alpha-cristobalite GeO<sub>2</sub> [P4<sub>1</sub>2<sub>1</sub>2], +3% equibiaxial strain in (110)
functional: PBEsol
lowest ω<sub>opt</sub>(Γ) (< 0 if imaginary): 65.91 cm⁻¹
mean clamped-ion dielectric constant: 2.917
orientationally averaged refractive index in the long-wavelength limit: 1.708
lab value: unstrained GeO2 (P42/mnm): electronic permittivity = 4.4 (along c); unstrained GeO2 (quartz, P3121): refractive index = 1.735

Hf3SeS [Cmcm]
functional: PET-OMat-S (machine-learned potential)
formation energy per atom: -0.99 eV/atom

NiC<sub>2</sub>N<sub>2</sub>SeS [Cm]
functional: BEEF-vdW
net spin moment: 0.29 μ_B/atom

Sn<sub>2</sub>S<sub>2</sub>SeTe [Pm]
functional: r2SCAN+rVV10
average volume per atom: 26.3 Å^3/atom

PbLaS<sub>2</sub>Cl [P2<sub>1</sub>/m]
functional: SevenNet-0+D3(BJ) (machine-learned potential)
K<sub>0</sub>: 18 GPa

Cs3WO3F3 [R3]
functional: mBEEF
electron effective mass m*: 3.63 m₀

Zn<sub>5</sub>MgS<sub>2</sub>Te<sub>4</sub> [Cm]
functional: r2SCAN+rVV10
average volume per atom: 25.6 Å^3/atom

SnIn<sub>2</sub>Sb [R3m]
functional: PBEsol
direction-averaged ρλ: 12.36 10⁻¹⁶ Ω m²
basal-plane ρλ: 17.70 10⁻¹⁶ Ω m²
product of resistivity and electron mean free path along the c direction: 7.707 10⁻¹⁶ Ω m²
polycrystalline Poisson's ratio ν (Hill average): 0.396
speed of sound (longitudinal, polycrystalline): 2.962 km s⁻¹
S-wave velocity of the polycrystalline material: 1.228 km s⁻¹

Rb2K3AgO2Te [Pmm2], +2% biaxial strain in the (100) plane
functional: PBEsol
lowest ω<sub>opt</sub>(Γ) (< 0 if imaginary): 48.26 cm⁻¹
mean clamped-ion dielectric constant: 3.463
orientationally averaged refractive index in the long-wavelength limit: 1.861

WCa<sub>3</sub>O<sub>6</sub> [C2/m], +1.5% uniaxial deformation along [100]
functional: r2SCAN
calculated lowest direct bandgap: 3.548 eV

SrSiF6 [Fm-3m]
functional: LDA
average volume per atom: 16.4 Å^3/atom

Hf<sub>3</sub>Se<sub>4</sub>Te<sub>2</sub> [C2/m]
functional: rVV10
density of states within about 0.4 eV of the Fermi energy: 0.181 states/eV per atom

SnMgPb<sub>2</sub>Se<sub>4</sub> [P2/m], +2.25% uniaxial deformation along [010]
functional: HSE06
calculated E<sub>g</sub>: 0.19 eV

FeMn<sub>2</sub>Ti<sub>3</sub> [P4/mmm], -1.5% equibiaxial strain in (001)
functional: r2SCAN
remark: doubtful
average volume per atom: 13.2 Å^3/atom

ZnMgTi<sub>2</sub>La<sub>4</sub>N<sub>2</sub> [I4/mmm]
functional: r2SCAN
formation energy per atom: -0.76 eV/atom

FeAgS<sub>2</sub> [I-4]
functional: HSE06
average volume per atom: 21.4 Å^3/atom
lab value: FeAgS2 (I-42d): volume = 20.04 Å³/atom (diffraction)

alpha-USrO<sub>4</sub>
functional: HSE06
calculated E<sub>g</sub>: 3.56 eV

Ge<sub>3</sub>Sn<sub>6</sub>C [R3m], at p = 3 GPa
functional: r2SCAN
ΔV/V: -4.699 %

Ni<sub>4</sub>Ru<sub>2</sub>PtIrSi<sub>4</sub> [I4mm]
functional: PET-OMat-S (machine-learned potential)
frequency of the highest optical mode at Γ in the computed cell: 438.1 cm⁻¹

Zn<sub>2</sub>SrF<sub>6</sub> [P-31m], -2% uniaxial deformation along [1-100]
functional: r2SCAN
lowest ω<sub>opt</sub>(Γ) (< 0 if imaginary): 93.14 cm⁻¹
mean clamped-ion dielectric constant: 2.184
orientationally averaged refractive index in the long-wavelength limit: 1.478

Sr6HfO8 [Fm-3m]
functional: GW (G0W0@r2SCAN)
calculated lowest direct bandgap: 5.322 eV

SnIn<sub>2</sub>S [I-42d], +1.5% equibiaxial strain in (001)
functional: PET-OMat-S (machine-learned potential)
lowest ω<sub>opt</sub>(Γ) (< 0 if imaginary): 35.64 cm⁻¹

AgNb<sub>2</sub>Ta<sub>3</sub> [P4/mmm]
functional: PBEsol
electrical resistivity at 300 K: 31.4 μΩ cm

InAlPSb [Pmm2]
functional: revTPSS
remark: doubtful: it includes the strain energy of another functional's geometry
formation energy per atom: -0.17 eV/atom

RhNaRb<sub>2</sub>I<sub>5</sub>Br [Cm]
functional: PBEsol
remark: doubtful
electron effective mass m*: 0.80 m₀

As<sub>2</sub>O<sub>3</sub> [Fdd2]
functional: PET-OMat-S (machine-learned potential)
average volume per atom: 19.9 Å^3/atom
lab value: As2O3 (P21/c): volume = 15.74 Å³/atom (diffraction)

AlInLi<sub>2</sub>Se<sub>4</sub> [I-4]
functional: PBEsol+D3
formation energy per atom: -0.97 eV/atom

Sn<sub>2</sub>Pb<sub>3</sub>S<sub>2</sub>Se<sub>3</sub> [R3m]
functional: vdW-DF3-opt1
formation energy per atom: -0.56 eV/atom

Ga<sub>2</sub>In<sub>3</sub>P<sub>2</sub>Sb<sub>3</sub> [R3m], -0.5% uniaxial deformation along [0001]
functional: r2SCAN
remark: without LO-TO splitting
maximum zone-center phonon frequency (no LO-TO splitting): 321 cm⁻¹

scheelite-type WCaO<sub>4</sub>
functional: PBEsol
average volume per atom: 12.8 Å^3/atom
lab value: volume = 13.03 Å³/atom (diffraction)

AlMoNbTi [P4mm]
functional: LAK
calculated E<sub>g</sub>: 0.00 eV

Al<sub>3</sub>P<sub>2</sub>As [P3m1]
functional: QSGW
calculated E<sub>g</sub>: 2.35 eV